Calculations on CsAuHgTe2 in Cmme, No. 67 with HSE06 hybrid DFT (remark: without LO-TO splitting) yield a highest optical phonon frequency at Γ of 193 cm-1.

With SevenNet-l3i5 (machine-learned potential), we obtain for PdNiGaAl in P4mm, No. 99 (remark: doubtful: it relaxed to a cell whose proportions differ from the given one's by over 8%; without LO-TO splitting) a highest optical phonon frequency at Γ of 281 cm-1.

With r2SCAN meta-GGA, we obtain for Mg2SiO4 (magnesium orthosilicate) in Fd-3m, No. 227 (uniaxial [111] strain of +3%) (remark: without LO-TO splitting) a highest optical phonon frequency at Γ of 824 cm-1. When unstrained Mg2SiO4 (spinel, Fd-3m) is measured, the highest zone-centre phonon is 837 cm⁻¹ (powder, micro-Raman).

With r2SCAN meta-GGA, we obtain for RaAlInTe4 in I222 (+1.2% uniaxial strain along [100]) (remark: without LO-TO splitting) a highest optical phonon frequency at Γ of 307 cm-1.

With r2SCAN+D3(BJ), we obtain for P2S3 (diphosphorus trisulfide) in Pnma, No. 62 (remark: without LO-TO splitting) a highest optical phonon frequency at Γ of 530 cm-1.

Calculations on CuGa3As2Te2 in P-4m2, No. 115 (+1% (110) biaxial strain) with GAM (remark: without LO-TO splitting) yield a highest optical phonon frequency at Γ of 233 cm-1.

With PET-MAD-S 1.6 (machine-learned potential), we obtain for Pd6AgAu3Sn2 in Cm, No. 8 (remark: without LO-TO splitting) a highest optical phonon frequency at Γ of 178 cm-1.

With r2SCAN meta-GGA, we obtain for In2SnTe in I-42d, No. 122 (remark: without LO-TO splitting) a highest optical phonon frequency at Γ of 195 cm-1.

Calculations on WPd2 in Immm, No. 71 (+3% biaxial strain parallel to (001), zero out-of-plane strain) with GGA-PBEsol (remark: without LO-TO splitting) yield a highest optical phonon frequency at Γ of 213 cm-1.

With GGA-PBEsol, we obtain for Lu2C3N6 in C2/m (remark: without LO-TO splitting) a highest optical phonon frequency at Γ of 2114 cm-1. Measurements on Lu2C3N6 (R-3c) find a highest zone-centre phonon of 2080 cm⁻¹ (infrared).

Calculations on Mg2CdHgTe4 in P3m1 (+2% biaxial strain in the (0001) plane) with HSE06 hybrid DFT (remark: without LO-TO splitting) yield a highest optical phonon frequency at Γ of 258 cm-1.

With r2SCAN meta-GGA, we obtain for TiTaNb2Ge2 in P4mm (remark: without LO-TO splitting) a highest optical phonon frequency at Γ of 322 cm-1.

Calculations on PtS (platinum(II) sulfide) in P42/m, No. 84 (-1.5% (001) biaxial strain) with GGA-PBEsol (remark: without LO-TO splitting) yield a highest optical phonon frequency at Γ of 450 cm-1.

With r2SCAN meta-GGA, we obtain for Bi3SbO2Te4 in Cm, No. 8 (remark: without LO-TO splitting) a highest optical phonon frequency at Γ of 558 cm-1.

Calculations on BaNi3Ag2 in P6/mmm (on the lattice of BaPt3Ag2) with HSE06 hybrid DFT (remark: without LO-TO splitting) yield a highest optical phonon frequency at Γ of 174 cm-1.

With GGA-PBEsol, we obtain for Ta2AlB in P63/mmc, No. 194 (remark: without LO-TO splitting) a highest optical phonon frequency at Γ of 704 cm-1.

With EAM (force field), we obtain for Ag2Au in I4/mmm, No. 139 (+1% (001) biaxial strain) (remark: without LO-TO splitting) a highest optical phonon frequency at Γ of 150 cm-1.

Calculations on AuSn2Sb in R-3m, No. 166 with HSE06 hybrid DFT (remark: without LO-TO splitting) yield a highest optical phonon frequency at Γ of 122 cm-1.

Calculations on Sn2Te5 in C2/m, No. 12 with GGA-PBEsol (remark: without LO-TO splitting) yield a highest optical phonon frequency at Γ of 167 cm-1.

With GGA-PBEsol, we obtain for Sn3Ge2SiN8 in R3m, No. 160 (under 1.5 GPa pressure) (remark: without LO-TO splitting) a highest optical phonon frequency at Γ of 788 cm-1.

With GGA-PBEsol, we obtain for MnPt2 in Immm (remark: not the ground state; without LO-TO splitting) a highest optical phonon frequency at Γ of 226 cm-1.

With MACE-MPA-0 (machine-learned potential), we obtain for Na3LiTe2 in P-4m2, No. 115 (remark: without LO-TO splitting) a highest optical phonon frequency at Γ of 234 cm-1.

Calculations on Cd4SSe2Te in R3m, No. 160 with SevenNet-l3i5 (machine-learned potential) (remark: without LO-TO splitting) yield a highest optical phonon frequency at Γ of 193 cm-1.

With GGA-PBEsol, we obtain for YScO4 in Cm, No. 8 (remark: without LO-TO splitting) a highest optical phonon frequency at Γ of 903 cm-1.